Simulation summary

Within r²SCAN, Ag2ScSbSe4 in Cmme is found to have a density of states within about 0.4 eV of the Fermi level of 0.130 states/eV per atom.

Within HISS, AsPO4 in I41/a (at 6 GPa) is found to have a computed band gap of 5.35 eV.

Within PET-MAD-S 1.6+D3(BJ) (machine-learned potential), SnZnTe2 in P3m1 is found to have a lowest optical phonon at the zone centre (negative if imaginary) of 18.12 cm⁻¹.

Within rev-vdW-DF2, monoclinic AsSe in #14 (4 GPa) is found to have a hole mass (harmonic mean over directions) of 0.526 m_e.

triclinic AgAu5In4Sb4 in #2 was studied in LDA, where its density of states within about 0.4 eV of the Fermi level equals 0.379 states/eV per atom.

Within PBEsol, tetragonal Li2MnCl4 in #82 (all spins aligned parallel) is found to have a net moment of 0.71 μB per atom.

Within r²SCAN, orthorhombic PbNb6S16 in #38 is found to have a lattice constant a of 4.730 Å, a lattice constant b of 12.82 Å, a lattice constant c of 17.50 Å, a density of 3.999 g/cm³, a mean distance to the nearest neighbour of 2.378 Å and a shortest distance from Pb to its first shell of neighbours of 2.842 Å.

orthorhombic TiNiSi2 in #63 was studied in RPA@r2SCAN, where its energy of formation equals -0.45 eV per atom.

Within HSE06, orthorhombic ordered CdHf0.5Zr0.5N2 in #65 is found to have a density of states within about 0.4 eV of the Fermi level of 0.187 states/eV per atom.

Within PBEsol, HfFe6Ge6 in P6/mmm is found to have a lattice constant a of 4.965 Å, a lattice constant c of 7.951 Å, a density of 9.287 g/cm³, a mean distance to the nearest neighbour of 2.479 Å, a shortest distance from Ge to its first shell of neighbours of 2.443 Å and a longest distance from Ge to its first shell of neighbours of 2.713 Å. When it is measured, a = 5.025, c = 8.015 Å (diffraction).

hexagonal RbPuCO5 in #194 was studied in HISS, where its largest spin moment on one atom equals 2.447 μB.

Within HSE06, Li2RaPbSe4 in I-42m is found to have a computed smallest direct gap of 1.712 eV and a hole mass (harmonic mean over directions) of 0.790 m_e.

cubic K3TeF in #221 was studied in SCAN, where its hole mass (harmonic mean over directions) equals 0.751 m_e.

trigonal GeBr2 in #164 was studied in rev-vdW-DF2, where its volume equals 29.4 Å³ per atom. Experiment gives GeBr2 (P21/c) a volume of 30.49 Å³/atom (diffraction).

monoclinic C2H4N2S2 in #14 (2 GPa) was studied in GW (G0W0@r2SCAN), where its computed smallest direct gap equals 4.011 eV.

Within r²SCAN, rhombohedral Sr3Y4O9 in #146 (remark: doubtful) is found to have a hole mass (harmonic mean over directions) of 1.836 m_e.